Simulation summary

[r2SCAN] orthorhombic BeSiN2 (Pna21): bulk modulus = 236 GPa, shear modulus = 188 GPa, Young's modulus = 446 GPa
[r2SCAN] PdCuZn₂ (Fm-3m): bulk modulus = 147 GPa, shear modulus = 28 GPa, Young's modulus = 78 GPa
[r2SCAN] LiPN₂ (Pna2₁): bulk modulus = 142 GPa, shear modulus = 113 GPa, Young's modulus = 268 GPa
[r2SCAN+rVV10] BeAlAsTe (Pca21): bulk modulus = 68 GPa, shear modulus = 43 GPa, Young's modulus = 105 GPa
[r2SCAN+U] beryllium chromate (I-4): bulk modulus = 12 GPa, shear modulus = 16 GPa, Young's modulus = 34 GPa
[r2SCAN+rVV10] sodium metathioantimonite (C2): bulk modulus = 31 GPa, shear modulus = 19 GPa, Young's modulus = 47 GPa
[r2SCAN] Y₂InAs (Cmcm): bulk modulus = 69 GPa, shear modulus = 36 GPa, Young's modulus = 92 GPa
[r2SCAN+rVV10] Sr₄SiI₄ (C2/m): bulk modulus = 18 GPa, shear modulus = 10 GPa, Young's modulus = 26 GPa
[r2SCAN] rock-salt indium mononitride (Fm-3m): bulk modulus = 186 GPa, shear modulus = 110 GPa, Young's modulus = 275 GPa; vs lab value: bulk modulus 170 GPa (rocksalt)
[r2SCAN] dilithium tungstate (Fd-3m): bulk modulus = 73 GPa, shear modulus = 39 GPa, Young's modulus = 99 GPa
[r2SCAN] CaMg₂F₆ (P-31m): bulk modulus = 82 GPa, shear modulus = 40 GPa, Young's modulus = 103 GPa
[r2SCAN] YNi₂Ge₂ (I4/mmm): bulk modulus = 130 GPa, shear modulus = 55 GPa, Young's modulus = 145 GPa
[r2SCAN+rVV10] K2CuF4 (Cmce): bulk modulus = 47 GPa, shear modulus = 21 GPa, Young's modulus = 55 GPa; vs lab value: K2CuF4 (tetragonal): bulk modulus 37.63 GPa (298 K, adiabatic, Hill average of single-crystal constants, Brillouin scattering), shear modulus 20.28 GPa (298 K, Hill average of measured single-crystal constants, Brillouin scattering)
[r2SCAN] LiBH4 (Cc): bulk modulus = 19 GPa, shear modulus = 10 GPa, Young's modulus = 25 GPa; vs lab value: LiBH4 (Pnma): bulk modulus 14.5 GPa
[PBEsol] Na₃In₃Te₂Se₄ (R3m): bulk modulus = 38 GPa, shear modulus = 20 GPa, Young's modulus = 50 GPa
[r2SCAN+rVV10] YAg₂BiSe₄ (R-3m): bulk modulus = 66 GPa, shear modulus = 21 GPa, Young's modulus = 58 GPa
[r2SCAN+rVV10] zinc-blende beryllium selenide: bulk modulus = 81 GPa, shear modulus = 57 GPa, Young's modulus = 139 GPa; vs lab value: bulk modulus 92 GPa (zincblende)
[r2SCAN] ThTiO₄ (I4₁/amd): bulk modulus = 165 GPa, shear modulus = 52 GPa, Young's modulus = 141 GPa
[r2SCAN] TiNb₄ (I4/m): bulk modulus = 159 GPa, shear modulus = 23 GPa, Young's modulus = 67 GPa
[r2SCAN] BaSrTi2N4 (P4mm): bulk modulus = 118 GPa, shear modulus = 52 GPa, Young's modulus = 137 GPa
[r2SCAN+U] Fe3(PO4)2 (P21/c): bulk modulus = 75 GPa, shear modulus = 25 GPa, Young's modulus = 67 GPa
[r2SCAN+rVV10] cotunnite-type plumbous bromide (Pnma): bulk modulus = 27 GPa, shear modulus = 10 GPa, Young's modulus = 26 GPa
[r2SCAN] Sc₂PtSn (P2₁/m): bulk modulus = 103 GPa, shear modulus = 49 GPa, Young's modulus = 127 GPa
[r2SCAN+U] Yb2Ni2O7 (Fd-3m): bulk modulus = 213 GPa, shear modulus = 121 GPa, Young's modulus = 305 GPa